DFT results

crystal; space group; system; method; remark; result; experimental value
Si5C3; P-43m; on the lattice of Ge5C3; PBEsol; without LO-TO splitting; top optical phonon 584 cm-1; -
zincblende boron phosphide; No. 216; -1.2% (110) biaxial strain; MACE-MPA-0 (machine-learned potential); -; "energy relative to the unstrained cell 3.752 meV/atom; mean in-plane stress, positive in tension -4.382 GPa"; -
Hf5C4N; No. 166; +2.4% (0001) biaxial strain; r2SCAN; doubtful: two programs disagree under PBEsol; energy relative to the unstrained cell 24.02 meV/atom; -
TaNbGe4; No. 3; -; PET-MAD-S 1.6 (machine-learned potential); -; lowest optical phonon at the zone centre (negative if imaginary) 97.82 cm⁻¹; -
SnMoS4; No. 187; +2.4% (0001) biaxial strain; rev-vdW-DF2; -; "lattice constant a 3.467 Å; lattice constant c 11.94 Å; density 4.581 g/cm³; mean distance to the nearest neighbour 2.538 Å; shortest distance from Sn to its first shell of neighbours 2.586 Å; longest distance from Sn to its first shell of neighbours 2.586 Å"; -
Ir2PtPdSi4; No. 6; (001)-plane biaxial strain: +1.6%, cell clamped out of plane; PBEsol; -; "density of states within about 0.2 eV of the Fermi level 0.169 states/eV per atom; energy relative to the unstrained cell 10.38 meV/atom; mean in-plane stress, positive in tension 7.100 GPa"; -
zincblende SiGe; -; -; SCAN; -; volume 21 Å³/atom; -
alpha-cesium chloride; -; under 1.5 GPa pressure; MACE-MPA-0 (machine-learned potential); -; volume 34 Å³/atom; CsCl (Pm-3m) at ambient pressure: volume = 34.84 Å³/atom (diffraction)
tetragonal Ruddlesden-Popper Sr3Hf2O7; No. 139; (001)-plane biaxial strain: +1.6%, cell clamped out of plane; PBE; -; mean electron mass 0.53 m_e; -
W7Mo; No. 12; -; r2SCAN; -; volume 16 Å³/atom; -
Hg4SSeTe2; No. 25; -; revPBE; -; computed band gap 0.0 eV; -
TiSn2S5Se; No. 156; +2.25% axial strain in the [0001] direction; PBE+D3(BJ); doubtful: the gap is so narrow that the bands may be crossed or inverted; computed smallest direct gap 0.255 eV; -
titanium aluminum carbide 312 MAX phase; -; -; PBE; -; volume 13 Å³/atom; -
MnCr2Se4; C2/m; -; PBEsol; -; mean distance from the Se site to its first shell of neighbours 2.531 Å; -
HfNi2Sb; P63/mmc; +3% biaxial strain in the (11-20) plane; PBE; -; "density of states within about 0.2 eV of the Fermi level 0.678 states/eV per atom; energy relative to the unstrained cell 15.45 meV/atom; mean in-plane stress, positive in tension 4.790 GPa"; -
Sr2SnTiO6; No. 123; under 3 GPa pressure; PBEsol; -; "lattice constant a 5.591 Å; lattice constant c 3.971 Å; density 5.857 g/cm³; mean distance to the nearest neighbour 2.118 Å; mean distance from the Sn site to its 6 nearest neighbours 2.013 Å"; -
CuFeSeTe; No. 25; -; LDA; doubtful; density of states within about 0.4 eV of the Fermi level 0.424 states/eV per atom; -
Cs2AgLaCl6; No. 225; -; PBE; -; "Poisson's ratio (Hill average) 0.372; longitudinal speed of sound in a polycrystal 2.910 km/s; transverse speed of sound in a polycrystal 1.314 km/s; elastic Debye temperature 136.1 K"; -
Au2CuIn3Sn6; No. 156; +1.6% (0001) biaxial strain; PBEsol; -; volume 25 Å³/atom; -
BaHgS2; No. 166; -; PBE; -; mean electron mass 0.39 m_e; -
BaTi2HfO6; No. 155; -; PBE; -; "density of states within about 0.2 eV of the Fermi level 0.365 states/eV per atom; spin polarisation near the Fermi level 60.10 %; largest spin moment on one atom 0.706 μB"; -
LaScY2O6; No. 146; fixed LaScBi2O6 cell; revPBE; -; computed band gap 4.0 eV; -
KLaTi2O6; No. 38; -; HSE06; -; computed band gap 3.5 eV; -
In4N3Cl3; No. 8; -1% (001) biaxial strain; PET-MAD-S 1.6+D3(BJ) (machine-learned potential); -; "energy relative to the unstrained cell 1.230 meV/atom; mean in-plane stress, positive in tension -0.964 GPa"; -
W2NbMoGe2Si6; Pm; +2% biaxial strain in the (001) plane; PBEsol; -; volume 14 Å³/atom; -
MgZnO2; No. 166; -1% axial strain in the [0001] direction; PBEsol; -; volume 9 Å³/atom; -
NbTiSi2; No. 65; fixed HfTiSi2 cell; LDA; -; density of states within about 0.2 eV of the Fermi level 0.610 states/eV per atom; -
Ni3ZnN; Pm-3m; -; PBE; -; energy of formation -0.1 eV/atom; -
ZnSnS2; No. 99; fixed CdSnS2 cell; optB86b-vdW; -; "density of states within about 0.2 eV of the Fermi level 0.235 states/eV per atom; mean Fermi velocity 3.842 10⁵ m/s"; -
CsHgSb; No. 194; -; revPBE; without LO-TO splitting; top optical phonon 101 cm-1; -
tetragonal PbTiO3; P4mm; +0.8% biaxial strain in the (001) plane; PBEsol; -; "lowest optical phonon at the zone centre (negative if imaginary) 77.67 cm⁻¹; mean electronic relative permittivity 7.352; long-wavelength refractive index (mean over directions) 2.712; birefringence (extraordinary less ordinary index) -0.101"; "unstrained PbTiO3 (P4mm): electronic permittivity = 7 (300 K); unstrained PbTiO3 (tetragonal, P4mm): refractive index = 2.75 (at 589 nm)"
GaSb; F-43m; on the lattice of InSb; PET-OMat-S (machine-learned potential); -; bulk modulus 16 GPa; unstrained GaSb (4-coordinated, F-43m): bulk modulus = 56.1 GPa